First-principles data

According to r2SCAN meta-GGA, Al6SbAs5 (space group R3) has a volume of 23.9 Å³ per atom.

According to HSE06 hybrid DFT, UPSe (space group P4/nmm) has a volume of 21.3 Å³ per atom. As measured, it has a volume of 21.30 Å³/atom (diffraction).

At the PET-OMAD-S+D3(BJ) (machine-learned potential) level, Mg2SnSe4 (space group Fd-3m) (+0.8% biaxial strain parallel to (001)) shows a volume of 23.7 Å³ per atom.

According to DFT (PBEsol), Al2Y3 (space group P4/mmm) (at 6 GPa) has a volume of 22.4 Å³ per atom.

At the DFT (PBEsol) level, BaCaCu8Sb4 (space group C2/m) shows a volume of 19.4 Å³ per atom.

At the DFT (PBEsol) level, Co3NiAl4 (space group Im-3m) shows a volume of 11.4 Å³ per atom.

At the PET-MAD-S 1.6 (machine-learned potential) level, SbGa4PAs4 (space group R3m) shows a volume of 24.2 Å³ per atom.

At the PET-OMat-S (machine-learned potential) level, Pb3SnSe2Te2 (space group P4/mmm) (+0.75% uniaxial strain parallel to [110]) shows a volume of 32.4 Å³ per atom.

According to rigid-ion Morse (force field), LiNbO3-type zinc metagermanate (under an applied pressure of 1.5 GPa) has a volume of 9.4 Å³ per atom.

According to HSE06 hybrid DFT, SrPbMo2O8 (space group I-4) has a volume of 15.0 Å³ per atom.

At the HSE06 hybrid DFT level, Mg2SnSiN4 (space group Ama2) shows a volume of 12.1 Å³ per atom.

According to r2SCAN+D4, C11H17NSe3 (space group P1) (remark: doubtful: the cell isn't fully relaxed) has a volume of 10.5 Å³ per atom.